DFT results

| Compound | Space group | Case | Functional | Remark | Result | measured |
|---|---|---|---|---|---|---|
| SnGeBi₄Se₈ | #12 | - | LDA | doubtful: it includes the strain energy of another functional's geometry | heat of formation -0.3 eV atom⁻¹ | - |
| HfSi₂O₆ | #21 | - | PBE | - | wavenumber of the lowest-lying optical phonon at the Brillouin zone centre (negative if imaginary) -59.02 cm-1 | - |
| Hg₂SeTe | #115 | [110]–[001] shear strain: +1.8% | Stillinger-Weber (force field) | - | strain energy per atom 0.625 meV per atom; shear stress component 0.315 GPa | - |
| Ge₇Si₃ | #160 | - | SevenNet-l3i5 (machine-learned potential) | - | cell volume per atom 23 Å³ per atom | - |
| wurtzite zinc monosulfide | #186 | under uniaxial strain of -1.5% in the [11̄00] direction | PBE | - | εs 9 | unstrained ZnS (F-43m): static permittivity = 8.9 (300 K, oscillator fit to infrared reflectivity) |
| AlMnO₃ | #2 | (001) in-plane biaxial strain of +2.4%, no out-of-plane cell relaxation | MACE-MPA-0 (machine-learned potential) | - | strain energy per atom 15.24 meV per atom; average of the two in-plane principal stresses (tension taken as positive) 9.786 GPa | - |
| Mg2CuZnO4 | Amm2 | - | r2SCAN | - | D(E) averaged from about 0.2 eV below to about 0.2 eV above EF 0.448 states/eV per atom; spin polarization near the Fermi level -99.98 %; largest atomic spin magnetic moment 0.636 Bohr magnetons | - |
| vanadium diboride (VB₂) | #191 | in the TaB₂ lattice | PET-OMat-S (machine-learned potential) | - | GH 137.6 GPa; Hill-averaged Young's modulus 304.3 GPa; C11 427.3 GPa; C12 35.63 GPa; C13 28.47 GPa; C33 195.0 GPa | unstrained VB2 (P6/mmm): Young's modulus = 510 GPa |
| hcp platinum | - | - | PBEsol | doubtful: it includes the strain energy of another functional's geometry | total energy with respect to the face-centered cubic phase 63.19 meV per atom | - |
| In4B4As3Sb5 | Pmm2 | - | PET-OMat-S (machine-learned potential) | - | K0 59 GPa | - |
| Mg3Sn | Pm-3m | - | PBEsol | - | cell volume per atom 22 Å³ per atom | - |
| NbTaP₂ | #25 | [001]–[010] shear strain: +5.4% | LDA | - | D(E) averaged from about 0.2 eV below to about 0.2 eV above EF 0.204 states/eV per atom | - |
| TiGeO₄ | #65 | - | rigid-ion Morse (force field) | - | GH 146.4 GPa; Hill-averaged Young's modulus 368.2 GPa; VRH Poisson's ratio 0.257; longitudinal sound velocity vl (polycrystalline) 9.331 km s⁻¹; polycrystalline transverse sound velocity 5.335 km s⁻¹; Debye temperature (elastic) 821.2 K | - |
| Al₃Ga₂In₃N₈ | #156 | under uniaxial strain of +2.4% in the [112̄0] direction | SevenNet-0 (machine-learned potential) | - | strain energy per atom 4.510 meV per atom; σ (uniaxial, tension positive) 4.654 GPa | - |
| SnGeSi2O8 | Imm2 | - | PBEsol | - | cell volume per atom 9 Å³ per atom | - |
| RuFe | Pm-3m | - | LDA | - | magnetization M 1.4 μ_B/atom | - |